Task: estimate the r2SCAN result for ScPdCu3Ni (space group R3m).
Answer: ρ_calc 8.381 g/cm^3, mean nearest-neighbour (NN) spacing 2.539 Å, lattice parameter along the a axis 4.813 Å, unit cell dimension c 11.87 Å, average distance d_avg from Ni to the 6 nearest atoms 2.418 Å and average distance d_avg from Cu to the 6 nearest atoms 2.410 Å

Q: What does r2SCAN give for Ba3Ag3AlCd2Ge6 (space group F222)?
A: The ρ_calc is 6.704 g/cm^3, the mean nearest-neighbour (NN) spacing is 2.815 Å, the lattice parameter along the a axis is 6.504 Å, the unit-cell parameter b is 11.11 Å, the unit cell dimension c is 19.52 Å and the average distance d_avg from Al to the 4 nearest atoms is 2.660 Å.

Q: What does PBEsol give for Hf2SiGeO8 (space group I-4m2)?
A: The ρ_calc is 7.300 g/cm^3, the mean nearest-neighbour (NN) spacing is 1.759 Å, the lattice parameter along the a axis is 6.610 Å, the unit cell dimension c is 6.098 Å and the average distance d_avg from Si to the 4 nearest atoms is 1.641 Å.

Task: estimate the r2SCAN result for PtCo2Ru2Al5 (space group C2/m).
Answer: ρ_calc 7.639 g/cm^3, mean nearest-neighbour (NN) spacing 2.459 Å, lattice parameter along the a axis 12.07 Å, unit-cell parameter b 4.016 Å, unit cell dimension c 6.981 Å and interaxial angle β in the conventional cell 123.4 degrees

Task: estimate the HSE06 result for Ga5NP4 (space group I-4).
Answer: ρ_calc 4.451 g/cm^3, mean nearest-neighbour (NN) spacing 2.167 Å, lattice parameter along the a axis 8.305 Å, unit cell dimension c 5.264 Å and mean shortest distance from Ga to any other atom 2.065 Å

Task: estimate the r2SCAN result for BaMoWO6 (space group P312).
Answer: ρ_calc 6.113 g/cm^3, mean nearest-neighbour (NN) spacing 2.033 Å, lattice parameter along the a axis 5.367 Å, unit cell dimension c 5.588 Å, average distance d_avg from W to the 6 nearest atoms 1.937 Å and average distance d_avg from Mo to the 6 nearest atoms 2.017 Å

Q: What does r2SCAN give for AgAuCu4Ga2Te8 (space group Imm2)?
A: The ρ_calc is 6.510 g/cm^3, the mean nearest-neighbour (NN) spacing is 2.564 Å, the lattice parameter along the a axis is 8.515 Å, the unit-cell parameter b is 8.595 Å, the unit cell dimension c is 11.98 Å and the average distance d_avg from Au to the 4 nearest atoms is 2.687 Å.

Task: estimate the r2SCAN+rVV10 result for W6SeS3 (space group Amm2).
Answer: ρ_calc 12.52 g/cm^3, mean nearest-neighbour (NN) spacing 2.536 Å, lattice parameter along the a axis 4.160 Å, unit-cell parameter b 4.159 Å, unit cell dimension c 19.60 Å and average distance d_avg from S to the 4 nearest atoms 2.438 Å

Q: What does PBEsol give for Ti6Co5Ni3Zn2 (space group Pm)?
A: The ρ_calc is 7.440 g/cm^3, the mean nearest-neighbour (NN) spacing is 2.459 Å, the lattice parameter along the a axis is 7.137 Å, the unit-cell parameter b is 4.108 Å, the unit cell dimension c is 7.181 Å and the interaxial angle β in the conventional cell is 109.6 degrees.

Q: What does HSE06 give for BaCaMg4Bi4 (space group Cmmm)?
A: The ρ_calc is 5.940 g/cm^3, the mean nearest-neighbour (NN) spacing is 3.104 Å, the lattice parameter along the a axis is 6.456 Å, the unit-cell parameter b is 14.93 Å, the unit cell dimension c is 6.441 Å and the average distance d_avg from Ba to the 8 nearest atoms is 3.722 Å.

Q: What does HSE06+D3 give for In2Te2S3 (space group C2/m)?
A: The ρ_calc is 4.722 g/cm^3, the mean nearest-neighbour (NN) spacing is 2.595 Å, the lattice parameter along the a axis is 13.30 Å, the unit-cell parameter b is 3.891 Å, the unit cell dimension c is 9.537 Å and the interaxial angle β in the conventional cell is 124.1 degrees.

Task: estimate the r2SCAN result for TaNb2WMo4 (space group P2/m).
Answer: ρ_calc 11.81 g/cm^3, mean nearest-neighbour (NN) spacing 2.746 Å, lattice parameter along the a axis 2.788 Å, unit-cell parameter b 8.987 Å, unit cell dimension c 5.322 Å and interaxial angle β in the conventional cell 99.67 degrees

Task: estimate the r2SCAN+rVV10 result for Nb2Sn2Te3S3Se2 (space group Cm).
Answer: ρ_calc 5.485 g/cm^3, mean nearest-neighbour (NN) spacing 2.558 Å, lattice parameter along the a axis 12.57 Å, unit-cell parameter b 7.422 Å, unit cell dimension c 9.279 Å and interaxial angle β in the conventional cell 132.1 degrees

Q: What does PBEsol give for SrCaMg2Zn2Ge4 (space group C222)?
A: The ρ_calc is 4.776 g/cm^3, the mean nearest-neighbour (NN) spacing is 2.724 Å, the lattice parameter along the a axis is 6.082 Å, the unit-cell parameter b is 11.19 Å, the unit cell dimension c is 6.106 Å and the average distance d_avg from Sr to the 16 nearest atoms is 3.416 Å.

Task: estimate the r2SCAN result for CaMgB8 (space group Pmn21).
Answer: ρ_calc 2.671 g/cm^3, mean nearest-neighbour (NN) spacing 1.871 Å, lattice parameter along the a axis 4.380 Å, unit-cell parameter b 5.407 Å, unit cell dimension c 7.921 Å and average distance d_avg from Mg to the 11 nearest atoms 2.679 Å

Task: estimate the r2SCAN result for Cu2AgAsS4 (space group C2).
Answer: ρ_calc 4.662 g/cm^3, mean nearest-neighbour (NN) spacing 2.291 Å, average distance d_avg from Cu to the 4 nearest atoms 2.300 Å and average distance d_avg from Ag to the 4 nearest atoms 2.496 Å

Task: estimate the r2SCAN result for InGa2BNP3 (space group P1).
Answer: ρ_calc 4.663 g/cm^3, mean nearest-neighbour (NN) spacing 1.949 Å, lattice parameter along the a axis 5.114 Å, unit-cell parameter b 5.130 Å, unit cell dimension c 6.136 Å and mean shortest distance from Ga to any other atom 2.052 Å

Q: What does HSE06 give for MgCd2Hf3N6 (space group P31m)?
A: The ρ_calc is 9.101 g/cm^3, the mean nearest-neighbour (NN) spacing is 2.121 Å, the lattice parameter along the a axis is 5.710 Å, the unit cell dimension c is 5.612 Å, the average distance d_avg from Mg to the 4 nearest atoms is 2.133 Å and the average distance d_avg from Cd to the 4 nearest atoms is 2.273 Å.

Q: What does r2SCAN give for Ca2IrRhSi2 (space group P2_1/m)?
A: The ρ_calc is 6.082 g/cm^3, the mean nearest-neighbour (NN) spacing is 2.637 Å, the lattice parameter along the a axis is 6.947 Å, the unit-cell parameter b is 4.117 Å, the unit cell dimension c is 8.237 Å and the interaxial angle β in the conventional cell is 90.00 degrees.

Q: What does r2SCAN give for alpha-PbO2-type TiO2?
A: The ρ_calc is 4.307 g/cm^3, the mean nearest-neighbour (NN) spacing is 1.881 Å, the lattice parameter along the a axis is 4.550 Å, the unit-cell parameter b is 5.515 Å, the unit cell dimension c is 4.909 Å and the average distance d_avg from Ti to the 6 nearest atoms is 1.973 Å.
Measurements on it find a density of 4.33 g/cm³ (columbite TiO2-II) and a = 4.531, b = 5.501, c = 4.906 Å (powder, on the paper's own axes).

Task: estimate the HSE06 result for Cs4Pb4I9Br3 (space group Pm).
Answer: ρ_calc 4.976 g/cm^3, mean nearest-neighbour (NN) spacing 3.294 Å, lattice parameter along the a axis 10.81 Å, unit-cell parameter b 4.764 Å, unit cell dimension c 17.77 Å and interaxial angle β in the conventional cell 90.44 degrees

Task: estimate the r2SCAN result for Y3Cu4Ga4 (space group Immm).
Answer: ρ_calc 6.754 g/cm^3, mean nearest-neighbour (NN) spacing 2.637 Å, lattice parameter along the a axis 4.142 Å, unit-cell parameter b 6.752 Å, unit cell dimension c 14.06 Å and average distance d_avg from Cu to the 6 nearest atoms 2.658 Å

Task: estimate the r2SCAN result for Ba4Ag4ZnCoO4Se4 (space group Cmmm).
Answer: ρ_calc 6.843 g/cm^3, mean nearest-neighbour (NN) spacing 2.539 Å, lattice parameter along the a axis 5.959 Å, unit-cell parameter b 20.30 Å, unit cell dimension c 5.959 Å and average distance d_avg from Co to the 4 nearest atoms 2.102 Å

Q: What does r2SCAN give for Fe4Pt5 (space group I4/mmm)?
A: The ρ_calc is 15.57 g/cm^3 and the average distance d_avg from Pt to the 12 nearest atoms is 2.727 Å.